DFT results

When rhombohedral Sc$_2$Y$_2$GaN$_5$ in R$\bar{3}$m is calculated with HISS, the computed band gap is 1.8 eV.

When cubic MnIrCoSn in F$\bar{4}$3m (+2% uniaxial strain along [110]) is calculated with MVS, the net magnetization is 1.3 μB per atom.

When cubic Ag$_3$PTe$_4$ in P$\bar{4}$3m is calculated with DFT (PBEsol), the wavenumber of the lowest-lying optical phonon at the Brillouin zone centre (negative if imaginary) is 17.55 cm⁻¹.

We ran DFT (PBEsol) on rhombohedral Pb$_3$Mg$_2$Se$_5$ in R$\bar{3}$m (on the lattice of Pb3Cd2Se5) and found that its electron band mass is 0.25 mₑ.

Experimentally, unstrained TiPd3 (Pm-3m) has a volume of 13.94 Å³/atom (diffraction). When L12 TiPd3 in Pm-3m (-2% biaxial strain in the (111) plane) is calculated with DFT (LDA), the atomic volume is 14 Å³ per atom.

We ran HSE12 on AgCu2Sn4 in C2/m and found that its electronic DOS in a window of about ±0.2 eV centered on the Fermi energy is 0.334 states/eV per atom.

We ran DFT (r2SCAN) on monoclinic Li$_7$Mg$_5$Ni$_4$Ag$_2$ in Cm (+1% biaxial strain in the (001) plane, other dimensions held) and found that its mean nearest-neighbour distance is 2.616 Å, its shortest Ni–neighbor distance in the first coordination shell is 2.551 Å and its maximum first-shell bond length around nickel is 3.310 Å.

As measured, unstrained Ba3Cr2O8 (R-3m) has a volume of 15.74 Å³/atom (diffraction). When rhombohedral barium chromate(V) (Ba$_3$Cr$_2$O$_8$) in R$\bar{3}$m (+0.75% biaxial strain in the (10-10) plane) is calculated with DFT (r2SCAN), the atomic volume is 16 Å³ per atom.

When tetragonal Ge$_5$MoRh$_4$ in P4/mmm is calculated with LDA (VWN), the electronic DOS in a window of about ±0.2 eV centered on the Fermi energy is 0.665 states/eV per atom.

We ran GLLB-SC on hexagonal MgHCl in P6$_3$/mmc (+2.25% biaxial strain in the (11-20) plane, other dimensions held) and found that its electron band mass is 0.50 mₑ.

We ran DFT (r2SCAN) on Sc3In3HfSe8 in R-3m and found that its atomic volume is 27 Å³ per atom.

When orthorhombic barium indate is calculated with SCAN, the electron band mass is 0.27 mₑ.